Calculated properties

MACE-MPA-0+D3(BJ) (machine-learned potential) predicts that Al4B4N4As3P [P-6m2, #187] (remark: doubtful: it relaxed to a cell whose proportions differ from the given one's by over 8%) has a cell volume per atom of 13 Å³/atom.
r2SCAN gives Ba2S3 [I41md, #109] a cell volume per atom of 29 Å³/atom.
MACE-MPA-0 (machine-learned potential) predicts that Al2AsSb [R3m, #160] has a cell volume per atom of 26 Å³/atom.
PBE gives Mo [R-3m, #166] a cell volume per atom of 16 Å³/atom. In experiments on Mo (Im-3m), the volume is 15.57 Å³/atom (diffraction).
PBEsol gives CrIr3Si4 [R3] a cell volume per atom of 13 Å³/atom.
SevenNet-0 (machine-learned potential) predicts that AlGaPAs [Cm, #8] has a cell volume per atom of 22 Å³/atom.
r2SCAN gives Sn2Ge2TeSe3 [Cm, #8] a cell volume per atom of 27 Å³/atom.
PBEsol predicts that GeSiC2 [R3m, #160] has a cell volume per atom of 11 Å³/atom.
SCAN gives In3GaP4 [P-43m, #215] a cell volume per atom of 24 Å³/atom.
r2SCAN gives TeSe3 [Im-3m] a cell volume per atom of 25 Å³/atom.
MACE-MPA-0+D3(BJ) (machine-learned potential) gives InAlO3 [R3, #146] a cell volume per atom of 11 Å³/atom.
PBE+D3(BJ) predicts that HfVS4 [P2/m] has a cell volume per atom of 19 Å³/atom.
PET-MAD-S 1.6+D3(BJ) (machine-learned potential) gives NaHFCl [R3m, #160] a cell volume per atom of 17 Å³/atom.
PBEsol gives ScIn3Al2N6 [Cm, #8] a cell volume per atom of 13 Å³/atom.
rigid-ion Morse (force field) predicts that Ba2ZrSnO6 [P4/mmm, #123] has a cell volume per atom of 14 Å³/atom.
SevenNet-0+D3(BJ) (machine-learned potential) gives InGaSe2 [P3m1, #156] a cell volume per atom of 27 Å³/atom.